DFT results

CdZnSeTe in Pm by HSE06@PBE => theoretical smallest direct gap 1.338 eV
Al4Se3S in P3m1, on the lattice of Ga4Se3S by PBEsol0 => theoretical smallest direct gap 3.273 eV
YNbO4 in P2/c, -1% biaxial strain in the (010) plane by r2SCAN => theoretical smallest direct gap 4.161 eV; vs experimental value: YNbO4 (C2/c): optical gap 4.4 eV (at an unstated temperature, from Tauc plots of transmittance, on a single crystal)
ordered Ge<sub>0.5</sub>Si<sub>0.5</sub>O<sub>2</sub> in P6<sub>3</sub>, at the lattice parameters of SnSiO<sub>4</sub> by HSE06@PBE => theoretical smallest direct gap 5.266 eV
TiZr<sub>2</sub>HfO<sub>8</sub> in Cm, +1.5% biaxial strain parallel to (010), zero out-of-plane strain by PBEsol => theoretical smallest direct gap 2.988 eV
HfSnSi2O8 in Immm by RPBE => theoretical smallest direct gap 1.824 eV
cubic barium zirconium oxide in Pm-3m, +1.5% (001) biaxial strain by HSE06@PBE => theoretical smallest direct gap 5.118 eV; vs experimental value: unstrained BaZrO3 (cubic perovskite, Pm-3m): smallest direct gap 4.86 eV (UV-visible transmittance)
fluorite ceric oxide by PBE+D3(BJ) => theoretical smallest direct gap 2.162 eV; vs experimental value: smallest direct gap 3.37 eV (fluorite, powder, diffuse reflectance)
SnTiSi<sub>2</sub>O<sub>8</sub> in Immm, at the lattice parameters of SnGeSi<sub>2</sub>O<sub>8</sub> by mBJ => theoretical smallest direct gap 3.147 eV
Bi<sub>2</sub>Zn<sub>3</sub>S<sub>2</sub>Cl<sub>8</sub> in C2/m, -1.5% (001) biaxial strain by HSE06@PBE (remark: doubtful: the step to a band edge, which was taken from another method's bands, may not hold here) => theoretical smallest direct gap 3.990 eV
MoHfO<sub>5</sub> in Pm by r2SCAN => theoretical smallest direct gap 1.176 eV
InBN2 in R3m, at 8 GPa by GW (G0W0 from PBE) => theoretical smallest direct gap 1.603 eV
platinic oxide, ultrathin sheet, in-plane strain: +1.6%, biaxial by HSE06@PBE => theoretical smallest direct gap 3.740 eV
Zr<sub>2</sub>SrBaO<sub>6</sub> in P4/mmm by r2SCAN => theoretical smallest direct gap 4.086 eV
stishovite (SiO2) in P42/mnm, at 2.5 GPa by rVV10 => theoretical smallest direct gap 5.016 eV; vs experimental value: SiO2 (P42/mnm) at ambient pressure: optical gap 8.75 eV (single crystal, 290 K, optical absorption threshold)
AlB<sub>3</sub>N<sub>4</sub> in P3m1, +2% (11-20) biaxial strain by HSE06 => theoretical smallest direct gap 5.960 eV
NaCl-type sodium iodide, -1% (111) biaxial strain by PBE => theoretical smallest direct gap 3.524 eV; vs experimental value: unstrained NaI (Fm-3m): band gap 5.9 eV
hafnium germanate in P2<sub>1</sub>2<sub>1</sub>2 by HSE06 => theoretical smallest direct gap 4.904 eV
Zr<sub>2</sub>PbBaO<sub>6</sub> in Pmm2 by rVV10 => theoretical smallest direct gap 3.410 eV
HfZrO4 in P-4m2, -2.25% biaxial strain in the (001) plane, other dimensions held by HSE06@PBE => theoretical smallest direct gap 6.472 eV
AlGaO<sub>3</sub> in Cm, -3% (010) biaxial strain by HSE06@PBE => theoretical smallest direct gap 5.128 eV; vs experimental value: AlGaO3 (alloy, R-3c): band gap 6.45 eV (film, XPS energy-loss onset)
Ti<sub>3</sub>Sr<sub>2</sub>BaO<sub>9</sub> in P4/mmm, -0.8% (001) biaxial strain by WC => theoretical smallest direct gap 2.076 eV
hexagonal boron nitride, +1.5% (0001) biaxial strain by GFN1-xTB (tight binding) => theoretical smallest direct gap 3.213 eV; vs experimental value: BN (hexagonal (h-BN), P63/mmc): smallest direct gap 6.4 eV (film, 300 K, photocurrent spectroscopy)
cubic lanthanum aluminium oxide in Pm-3m, +1.6% biaxial strain parallel to (001), zero out-of-plane strain by PBEsol+D3(BJ) => theoretical smallest direct gap 3.402 eV; vs experimental value: unstrained LaAlO3 (perovskite, R-3c): band gap 5.6 eV